Calculated properties

Crystal; Space group; Case; Method; Remark; Result; measured
ZrIr; Pm-3m, #221; -; BLYP; -; a-axis length 3.353 angstrom; a = 3.318 Å (B2)
CrB-type NbB; -; -; BLYP; -; "a-axis length 3.350 angstrom; length of lattice vector b 8.863 angstrom; lattice parameter c 3.191 angstrom"; a = 3.297, b = 8.722, c = 3.165 Å (on the paper's own axes)
K2NiF4-type Sr2TiO4; -; -; RPBE; the highest of several in any direction; ν_LO(Γ) 657 cm⁻¹; -
YbFe2O4; R-3m, #166; -; BLYP; -; cell volume per atom 12.9 Å³ per atom; volume = 12.33 Å³/atom (diffraction)
CsYTe3O8; R-3, #148; -; revPBE+D3; -; theoretical VBM–CBM gap 3.40 eV; -
KI; Fm-3m, #225; based on the r²SCAN-rVV10 crystal structure; DD-RSH-CAM with spin-orbit coupling; -; theoretical VBM–CBM gap 6.39 eV; band gap = 6.3 eV (direct)
rock-salt CsF; Fm-3m; -; AM05; -; bulk modulus B 22 GPa; bulk modulus = 23.89 GPa (NaCl structure, 298 K, from single-crystal elastic constants)
grossular (Ca3Al2Si3O12); -; -; HSE06+D3; -; theoretical VBM–CBM gap 7.26 eV; -